Calculated properties

| compound | space group | case | observed | theory | remark | result |
|---|---|---|---|---|---|---|
| Sr2GeO4 | P21/c | P substituting for O (site 1 of 4), 1 in 16 | - | r2SCAN+rVV10 | doubtful | calculated widest band gap in the vicinity of the Fermi level 1.672 eV |
| Cr3GaHfSe8 | R3m | neutral H interstitial, 26-atom cell | - | HSE06 | doubtful: the moment doesn't fit the electron count, so bands are partly filled on this k-mesh | calculated widest band gap in the vicinity of the Fermi level 0.422 eV; calculated E_LUMO − E_HOMO 0.000 eV; total spin moment per cell 18.25 μB; maximum site-projected spin moment 3.233 μB |
| orthorhombic BeSiN2 | Pna2_1, orthorhombic | substitutional germanium impurity at the silicon site, 1 in every 8 substituted | - | DD-RSH-CAM | - | calculated widest band gap in the vicinity of the Fermi level 7.575 eV; calculated E_LUMO − E_HOMO 7.575 eV |
| half-Heusler HfIrSb | - | substitutional niobium impurity at the hafnium site, 1 in every 16 substituted | - | HSE06 | doubtful: the moment doesn't fit the electron count, so bands are partly filled on this k-mesh | calculated widest band gap in the vicinity of the Fermi level 1.569 eV; calculated E_LUMO − E_HOMO 0.000 eV; total spin moment per cell 0.750 μB; maximum site-projected spin moment 0.514 μB |
| IrTe6I3 | R-3c | Fe substituting for Ir, 1 in 4 | - | PBE0 | doubtful: the step to a band edge, which was taken from another method's bands, may not hold here | calculated widest band gap in the vicinity of the Fermi level 2.218 eV; calculated E_LUMO − E_HOMO 2.218 eV |
| chalcopyrite CuInSe2 | I-42d, tetragonal | substitutional tungsten impurity at the copper site, doped with 25% tungsten | undoped CuInSe2 (chalcopyrite, I-42d): band gap = 0.99 eV | HSE06 | - | calculated widest band gap in the vicinity of the Fermi level 0.216 eV; calculated E_LUMO − E_HOMO 0.000 eV |
| 4H-SnS2 | P63mc | Pt substituting for Sn, 1 in 8 | undoped SnS2 (4-layer polytype, P63mc): band gap = 2.22 eV (optical absorption) | HSE06 | - | calculated widest band gap in the vicinity of the Fermi level 2.109 eV; calculated E_LUMO − E_HOMO 2.109 eV |
| NaAg2Cl3 | I4/mmm, tetragonal | - | - | PBEsol | - | calculated widest band gap in the vicinity of the Fermi level 1.214 eV; calculated E_LUMO − E_HOMO 1.214 eV |